Simulation summary

When cubic Zr$_{3}$N$_{4}$ is calculated with HSE06 hybrid DFT, the V/N is 10.9 Å^3/atom. In the lab, it shows a volume of 10.94 Å³/atom (diffraction).